r2SCAN+D3(BJ)-ATM run on cadmium zinc selenide (Cd₂Zn₃Se₅) [I-4m2], (100) face, 6.1 Å film finished: computed lowest direct band-gap energy E_dir = 1.981 eV
LDA run on GeSi₅ [P2₁/m] finished: computed lowest direct band-gap energy E_dir = 0.582 eV
HSEsol run on orthorhombic calcium titanium oxide (001), 8.0 Å film finished: computed lowest direct band-gap energy E_dir = 3.706 eV [measured: bulk CaTiO3 (orthorhombic perovskite, Pnma): smallest direct gap 3.5 eV (Gamma-Gamma, approximate)]
rev-vdW-DF2 run on Bi2Se2Te [Immm], (100) surface, 10.6 Å film finished: computed lowest direct band-gap energy E_dir = 0.525 eV [measured: bulk Bi2Se2Te (alloy, R-3m): band gap 0.25 eV (ARPES at 10-80 K)]
HSE run on In2Al3P5 [C2], (100) surface, 4.4 Å film finished: computed lowest direct band-gap energy E_dir = 1.408 eV
HSE run on BSi₂P (110) [I-42d], 15.8 Å film finished: computed lowest direct band-gap energy E_dir = 0.517 eV
LDA run on antifluorite dimagnesium carbide (111), 9.4 Å film finished: computed lowest direct band-gap energy E_dir = 0.865 eV
HSEsol run on SnH2F2 [P21], sheet, 2 layers finished: computed lowest direct band-gap energy E_dir = 5.275 eV
HSE06+D3 run on ScSiTe₃ [P-31m], atomically thin sheet, 1 layer finished: computed lowest direct band-gap energy E_dir = 1.774 eV
HSE run on BaCeN2 [P63/mmc], (11-20) surface, 3.6 Å film finished: computed lowest direct band-gap energy E_dir = 1.241 eV
HSE run on RbAuSeS₂ [C2/c] finished: computed lowest direct band-gap energy E_dir = 2.748 eV
HISS run on Cs₂GeCl₅Br (100) [I4mm], 11.0 Å film finished: computed lowest direct band-gap energy E_dir = 3.861 eV
HISS+SOC run on barium lanthanum silver sulfide (BaLaAgS₃) [P2₁/m], (010) face, 6.4 Å film finished: computed lowest direct band-gap energy E_dir = 2.598 eV
HISS+SOC run on lanthanum chromium oxide (La₂CrO₆) [C2/c], (001) face, 16.0 Å film finished: computed lowest direct band-gap energy E_dir = 3.808 eV [measured: bulk La2CrO6 (C2/c): band gap 2.39 eV (powder, diffuse reflectance absorption edge)]
TM run on potassium lithium antimonide (KLi₂Sb), film with its surfaces parallel to the (010) planes, about 14 Å thick (on the ordered crystal's own axes), with Ag for the outermost Li finished: computed lowest direct band-gap energy E_dir = 0.938 eV
GGA-PBEsol run on BaS₃ (barium trisulfide) [Aea2], (010) face, 8.6 Å film finished: computed lowest direct band-gap energy E_dir = 1.485 eV [measured: BaS3 (P-421m): optical gap 2.6 eV (give or take 0.1, at room temperature, from a Tauc plot of transmittance, on a polycrystalline film)]
HISS+SOC run on CaSb₂F₁₂ [P-1], atomically thin sheet, 1 layer finished: computed lowest direct band-gap energy E_dir = 8.936 eV
HISS run on calcium magnesium sulfide (CaMgS₂) [Cmcm], (001) face, 13.7 Å film finished: computed lowest direct band-gap energy E_dir = 4.775 eV
HSE06+D3 run on Sn₂SSe₃ [Pmn2₁], atomically thin sheet, 2 layers finished: computed lowest direct band-gap energy E_dir = 1.601 eV
HSE12 run on Sb2SeTe2 [P2/m] finished: computed lowest direct band-gap energy E_dir = 0.615 eV [measured: Sb2SeTe2 (R-3m): band gap 0.34 eV (296 K, optical transmission)]
GGA-PBEsol run on CsNaPH (11-20) [P3m1], 20.3 Å film finished: computed lowest direct band-gap energy E_dir = 0.998 eV
GGA-PBEsol run on francium zinc telluride (Fr₂Zn₂Te₃) [C2/m], (010) face, 6.7 Å film (remark: doubtful: the cell's symmetry or starting geometry may have kept it from a lower structure) finished: computed lowest direct band-gap energy E_dir = 1.453 eV
WC run on ScNbO₄ (scandium niobate) [C2/m], (110) face, 3.7 Å film finished: computed lowest direct band-gap energy E_dir = 3.917 eV [measured: bulk ScNbO4 (monoclinic wolframite-type, P2/c): band gap 4.8 eV (powder, UV-vis diffuse reflectance)]
r²SCAN run on calcium yttrium arsenide (CaY₂As₂) [P4/mbm], (101) face, 10.5 Å film (remark: doubtful: the gap is so narrow that the bands may be crossed or inverted) finished: computed lowest direct band-gap energy E_dir = 0.036 eV